Within r2SCAN, CuAg2Al (I4/mmm) is found to have a mean atomic volume of 15 Å^3/atom.
CoSn4 (Ccce) was studied in r2SCAN, where its D(E) averaged from about 0.2 eV below to about 0.2 eV above EF equals 0.373 states/eV per atom.
WRh5 (P-62m) was studied in PBEsol+DMFT, where its maximum PM-phase persistent d-shell moment equals 0.101 Bohr magnetons, its largest instantaneous d-shell magnetic moment equals 1.295 Bohr magnetons and its mass enhancement m*/m equals 1.177.
Sr2MgS3 (P-3m1) was studied in mBEEF, where its calculated lowest direct bandgap equals 4.014 eV.
Within r2SCAN+D3(BJ), YLuTa2O8 (C2) is found to have a lowest q = 0 optical phonon frequency ν_opt (minus sign if imaginary) of 109.6 cm^-1, a mean high-frequency relative permittivity of 4.360 and a n_avg (long-wavelength limit, mean over directions) of 2.088.
Within HSE06, HfCr5Ga2 (P-4m2) is found to have a D(E) averaged from about 0.2 eV below to about 0.2 eV above EF of 0.448 states/eV per atom.
Within AM05, Ti4MoV3C4 (R3m) (remark: doubtful: it includes the strain energy of another functional's geometry) is found to have a formation enthalpy of -0.5 eV per atom.
La3AsPSe (C2/c) was studied in optB88-vdW (remark: doubtful: it includes the strain energy of another functional's geometry), where its mixing energy relative to La3As2Se and La3P2Se in the Immm structure equals 1.526 meV per atom.
Within MACE-MPA-0 (machine-learned potential), Ba2AlAu (P3m1) is found to have a mean atomic volume of 42 Å^3/atom.
BaAg2As2 (P4/mmm) was studied in rSCAN, where its calculated energy gap equals 0.0 eV.
Within r2SCAN, HfZr2N3 (P-6m2) is found to have an intrinsic resistivity at 300 K of 21 micro-ohm cm.
MgCaTe2 (P4/mmm) was studied in PET-OMAD-S+D3(BJ) (machine-learned potential) (remark: without LO-TO splitting), where its top zone-centre optical mode equals 224 cm^-1.
Within HSE06+D3, SeS (P1) is found to have a calculated lowest direct bandgap of 3.061 eV.
VRu3O8 (Immm) was studied in PBEsol, where its D(E) averaged from about 0.4 eV below to about 0.4 eV above EF equals 0.573 states/eV per atom, its GH equals 97.45 GPa, its polycrystalline Young's modulus (Hill) equals 260.8 GPa, its Voigt-Reuss-Hill Poisson ratio ν_VRH equals 0.338, its longitudinal sound speed in the polycrystalline material equals 7.783 km/s and its transverse sound velocity vt of the polycrystalline aggregate equals 3.852 km/s.
Ni2PdZn3 (P4/mmm) was studied in r2SCAN, where its formation enthalpy equals -0.3 eV per atom.
Within HSE06, AgCuGa2S2Te2 (C2) is found to have a formation enthalpy of -0.5 eV per atom.
MgScNO (P4/mmm) (at 5 GPa) was studied in HSE06, where its calculated energy gap equals 1.9 eV.
Within r2SCAN, In3P2As (P-3m1) (+1% uniaxial strain along [0001]) is found to have a ρph(300 K) in the ab plane of 47.26 micro-ohm cm, a phonon contribution to the c-axis resistivity at 300 K of 51.91 micro-ohm cm, an electron-phonon mass enhancement parameter λ of 1.155 and an electron mean free path (EMFP) at 300 K of 2.720 nm.
Within SevenNet-0 (machine-learned potential), MgGeN2 (I-42d) (remark: without LO-TO splitting) is found to have a top zone-centre optical mode of 700 cm^-1.
Within PBEsol+D3(BJ), K4BaSnSe2Te2 (Pm) (remark: doubtful: it includes the strain energy of another functional's geometry) is found to have a formation enthalpy of -0.9 eV per atom.
YPdAg4 (R3m) was studied in PBEsol, where its compression modulus equals 114 GPa.
Within PBEsol, LiYTe2 (P3m1) is found to have a mean atomic volume of 30 Å^3/atom.
Within AM05, M-type YTaO4 (remark: doubtful: it includes the strain energy of another functional's geometry) is found to have a formation enthalpy of -3.4 eV per atom. In experiments on it, the formation enthalpy is -2067 kJ/mol (powder, 298 K, oxide melt solution calorimetry).
Within r2SCAN, AgBiF4 (I41/amd) is found to have an average electron effective mass of 1.13 m_e.